DFT (PBEsol) run on BaPt₂Zn₄ [I4/mmm, No. 139] finished: calculated band gap = 0.00 eV
HSE06 hybrid DFT run on Mg₅SSe₄ [Immm, No. 71] finished: calculated band gap = 2.69 eV
r2SCAN-L run on AlAsInSb [Pmm2, No. 25], external pressure of 2 GPa finished: calculated band gap = 0.57 eV
DFT-LDA run on Al5C3N [P63mc], +0.5% uniaxial strain along [11-20] finished: calculated band gap = 0.70 eV; vs experiment: unstrained Al5C3N (alloy, P63/mmc): band gap = 2.2 eV
DFT (PBEsol) run on Ge₃Pb₄Sn [P3m1, No. 156] finished: calculated band gap = 0.00 eV
DFT-LDA run on AlMg₃O₆Sc [R3m, No. 160] finished: calculated band gap = 3.82 eV
HSE06 hybrid DFT run on NiPtBi2 [P-3m1] finished: calculated band gap = 0.00 eV
evGW@r2SCAN run on InGaSe2 [C2/c] finished: calculated band gap = 1.25 eV
WC run on Ac₃Cs₂KTe₆ [C2/m, No. 12] finished: calculated band gap = 1.81 eV
r2SCAN meta-GGA run on Br₄Cl₂HfRb₂ [C2/m, No. 12] finished: calculated band gap = 3.66 eV
r2SCAN meta-GGA run on CuLuOTe [P4/nmm, No. 129] finished: calculated band gap = 1.61 eV
HISS run on S₆SnTaZr [P3m1, No. 156], external pressure of 1 GPa finished: calculated band gap = 0.00 eV
DFT (PBEsol) run on CuHfSc₂ [P4/mmm, No. 123], uniaxial strain ∥ [001]: +1% finished: calculated band gap = 0.00 eV
HSEsol+SOC run on SrLu2O4 [Cmcm] finished: calculated band gap = 4.57 eV
DFT (PBEsol) run on AlInS₂ [C2/c, No. 15], constrained to the InAlSe₂ lattice finished: calculated band gap = 0.72 eV
DFT-LDA run on Te₂V [P3̄m1, No. 164], +2.4% shear, axes [11̄00] and [0001] finished: calculated band gap = 0.00 eV